| Formula | Space group | System | Method | Remark | Result | expt. |
|---|---|---|---|---|---|---|
| Mg5Hg2O7 | R-3m | - | GGA-PBEsol | doubtful | m_h* (harmonic average over directions) 1.216 m0 | - |
| SnSi4CGe4 | Cm | +1.6% biaxial strain in the (001) plane, other dimensions held | r²SCAN | - | electronic DOS in a window of about ±0.2 eV centered on the Fermi energy 0.075 states/eV per atom; ΔE vs. the undeformed cell 6.228 meV/atom; direction-averaged in-plane stress σ_ip (positive for tension) 3.136 GPa | - |
| BaYbPBr | R3m | -3.6% uniaxial strain along [0001], other dimensions held | GGA-PBE | 4f levels left out | ΔE vs. the undeformed cell 6.541 meV/atom; σ (uniaxial, tension positive) -1.816 GPa | - |
| ordered Ba1.5Sr0.5ZrO4 | Amm2 | +1.5% uniaxial strain along [001] | mBJ | doubtful | m_h* (harmonic average over directions) 1.944 m0 | - |
| CsAuO | Cmcm | - | GGA-PBEsol | - | average ε_∞ 4.033 | - |
| zinc-blende scandium(III) nitride | - | - | MACE-MPA-0 (machine-learned potential) | - | longitudinal acoustic velocity (polycrystalline average) 7.680 km s⁻¹; shear sound speed (polycrystalline) 3.498 km s⁻¹; elastic Debye temperature θ_D 478.9 K | ScN (Fm-3m): Debye temperature 721 K |
| ordered Mg0.5Zn0.5Sc2O4 | F-43m | - | GGA-PBE | - | single-crystal elastic constant C44 89.41 GPa; Poisson's ratio (Voigt–Reuss–Hill average) 0.282; longitudinal acoustic velocity (polycrystalline average) 7.976 km s⁻¹; shear sound speed (polycrystalline) 4.393 km s⁻¹; elastic Debye temperature θ_D 632.3 K | - |
| L11 NiCu | - | -3.6% biaxial strain in the (0001) plane | DFT-LDA | - | electronic DOS in a window of about ±0.2 eV centered on the Fermi energy 0.748 states/eV per atom; average Fermi velocity 3.989 10⁵ m/s | - |
| ordered BaZr0.5Ti0.5O3 | P4/mmm | +1.5% uniaxial strain along [110] | revTPSS | - | ΔE vs. the undeformed cell 2.227 meV/atom; σ (uniaxial, tension positive) 3.723 GPa | - |
| ordered Sc0.8Al0.2N | Immm | +1.6% biaxial strain in the (010) plane | GGA-PBEsol | doubtful: the gap is so narrow that the bands may be crossed or inverted | calculated energy band gap 0.10 eV | - |
| ordered Cd0.75Zn0.25S0.25Se0.75 | R3m | - | Stillinger-Weber (force field) | - | G_VRH 33.35 GPa; Hill-averaged Young's modulus 84.28 GPa; single-crystal elastic constant C11 104.6 GPa; single-crystal elastic constant C12 36.01 GPa; single-crystal elastic constant C13 34.90 GPa; single-crystal elastic constant C33 114.0 GPa | - |
| ordered Ti0.5Zr0.5Ge | P-6m2 | - | GGA-PBEsol | without LO-TO splitting | highest Γ-point phonon frequency 311 1/cm | - |
| diaspore-type HGaO2 | - | - | r²SCAN | - | volume per atom 8.2 Å³/atom | volume 8.19 Å³/atom (diffraction) |
| Ti2TaAl3 | Pmmm | +2% biaxial strain in the (100) plane | SevenNet-0 (machine-learned potential) | - | ΔE vs. the undeformed cell 4.307 meV/atom; direction-averaged in-plane stress σ_ip (positive for tension) 2.127 GPa | - |
| ordered Sn0.5Ge0.25Si0.25 | P-4m2 | at 4.5 GPa | PBE+D3 | without LO-TO splitting | highest Γ-point phonon frequency 357 1/cm | - |
| NbMo3Se8 | Pmm2 | - | PBE+D3(BJ) | - | volume per atom 20.0 Å³/atom | - |
| Mg3Al2N4 | C2/c | +2% biaxial strain in the (100) plane | HSE06@PBE | - | calculated minimum vertical band gap 3.708 eV | - |
| Cs2Pb2Br3I3 | Cmmm | +1.5% biaxial strain in the (010) plane | PBE0@PBE | - | calculated energy band gap 2.66 eV | Cs2Pb2Br3I3 (alloy, Pnma): band gap 2.17 eV (film, 295 K, optical absorption) |
| Mg2PtPb | P6_3/mmc | at 2 GPa | GGA-PBEsol | - | ΔV/V_0 -2.341 % | - |
| CsTlPb2F6 | R3 | - | GGA-PBE | - | cell length a 6.897 angstrom; unit-cell edge length c 16.41 angstrom; density 6.380 g/cm^3; average nearest-neighbor distance 2.508 angstrom; minimum first-shell coordination distance d_min of Cs 3.045 angstrom; longest center-to-vertex distance in the Cs coordination polyhedron 3.193 angstrom | - |
| vacancy-ordered double perovskite Rb2SnCl6 | Fm-3m | +3% uniaxial strain along [110], other dimensions held | r²SCAN | - | low-frequency dielectric constant 7.1 | - |
| Li2HfWO6 | C2 | -0.8% uniaxial strain along [001] | GGA-PBE | - | cell length a 5.118 angstrom; cell length b 9.789 angstrom; unit-cell edge length c 5.089 angstrom; density 6.277 g/cm^3; average nearest-neighbor distance 1.977 angstrom; minimum first-shell coordination distance d_min of O 1.922 angstrom | - |
| HfWN2 | C2/m | - | GGA-PBEsol | - | ⟨d⟩ from the W site to its 6 NNs 2.208 angstrom | - |
| MoCSi | I4mm | +2% biaxial strain in the (001) plane | r²SCAN | - | electronic DOS in a window of about ±0.2 eV centered on the Fermi energy 0.672 states/eV per atom; average Fermi velocity 4.307 10⁵ m/s | - |